{"compound": "ordered Sn0.125Si0.875C", "space_group": "Pm, #6", "system": "+3% shear, axes [010] and [100]", "method": "GFN1-xTB (tight binding)", "average electron effective mass [m0]": 0.54}
{"compound": "PdFe", "space_group": "P-6m2, #187", "measured": "Fe0.5Pd0.5 (alloy, Fm-3m): saturation moment per atom = 1.604 μB", "method": "PBEsol", "magnetization M [μB/atom]": 1.59}